With r²SCAN+rVV10, we obtain for Sr(IO3)2 [Aea2] a calculated density of 5.26 g/cm3 and an energy of cohesion of 3.63 eV per atom. Measurements on Sr(IO3)2 (P-1) find a density of 5.04 g/cm³. Calculations on IrLa2Ru [I4/mmm] (ISPIN = 1) with r²SCAN+rVV10 yield a heat of formation of -0.30 eV per atom. With r²SCAN, we obtain for O4Rb4Ti [P-1] a calculated energy band gap of 3.43 eV. With the Hubbard-I limit (on PBEsol, with multiplets scaled to measurement), we obtain for antiperovskite Yb3SnO [Pm-3m] a valency of the f-element ion within the Hubbard-I approximation of 2. With RPBE, we obtain for the (131) face of NdNiSi2 [Cmcm] an adsorption energy of atomic hydrogen at the GGA-RPBE level of -0.14 eV, an adsorption energy of atomic nitrogen at the GGA-RPBE level of -0.57 eV and a RPBE adsorption energy difference E_ads(H) − E_ads(N) of 0.43 eV. With r²SCAN+U, we obtain for CoO3Y [Pnma] a calculated density of 6.35 g/cm3. Calculations on O9Si4Sr [P-6c2] with LDA yield a 58.4 nm reflectivity calculated with time-dependent DFT of 10.2 %, a 30.4 nm reflectivity calculated with time-dependent DFT of 1.03 %, an absorption length at 58.4 nm (TDDFT) of 7.2 nm and an absorption length at 30.4 nm (TDDFT) of 21.5 nm. With DD-RSH-CAM, with the vacuum from r²SCAN+rVV10, we obtain for the (001) face of Cl2F2HgK2 [I4/mmm] an ionisation energy (DD-RSH-CAM) of 8.82 eV and a DD-RSH-CAM electron affinity of 2.69 eV. Calculations on INbO2 [P21/m] with r²SCAN+D4 yield a V/N of 19.6 A^3/atom. Calculations on the HO–Si–Si–OH surface dimer with PBE yield a ΔE(strain + steric) of 0.06 eV per dimer and an ionization potential of 4.28 eV. With RPBE, we obtain for the (101) face of CoScSn [Pnma] an adsorption energy of atomic nitrogen at the GGA-RPBE level of -0.80 eV. Calculations on Cu2CdI4 [C2/m] with optB86b-vdW yield a heat of formation of -0.31 eV per atom.